Computed values

Formula; Symmetry; Case; Functional; Volume per atom [Å³ per atom]; experiment
YInSc₂Al₂N₆; No. 5; +0.8% uniaxial strain along [010]; DFT-PBE; 11; -
NbTaSi2; Amm2; -; PET-OMAD-S (machine-learned potential); 16; -
W₂HfS₆; No. 156; -; PBE+D3(BJ); 18; -
Ti2GaAl; P4/mmm; +2.25% biaxial strain in the (001) plane; DFT-r2SCAN; 16; -
WAsI; No. 6; -1.5% biaxial strain in the (001) plane; r2SCAN+D3(BJ); 23; -
ordered Zr₀.₅Ti₀.₅N; No. 123; -1.2% biaxial strain in the (001) plane; DFT-PBE; 11; -
Hf₂ZrTiO₈; No. 25; -; DFT-PBEsol; 19; -
Pd2CoNiO4; P2/m; -4.5% uniaxial strain along [001]; PET-OMat-S (machine-learned potential); 11; -
BaHg; No. 221; -; DFT-r2SCAN; 36; -
HfSnS4; Pmmn; -; DFT-PBEsol; 24; -
gray tin (Sn); -; -; DFT-r2SCAN; 35; volume 34.19 Å³/atom (diffraction)
Ru₃HgC; No. 221; -; DFT-PBE; 14; -
wurtzite AlN; -; -2.4% biaxial strain in the (0001) plane; SevenNet-l3i5 (machine-learned potential); 10; unstrained AlN (P63mc): volume 10.43 Å³/atom (diffraction)
Ba₂ZrTiO₆; No. 225; -1% uniaxial strain along [111]; rigid-ion Morse (force field); 14; -
Ba₂S₃; No. 109; +1.5% uniaxial strain along [001]; DFT-PBEsol; 28; -
TiO2(B); C2/m; -1.5% uniaxial strain along [010]; Buckingham (force field); 12; unstrained TiO2 (P42/mnm): volume 10.39 Å³/atom (diffraction)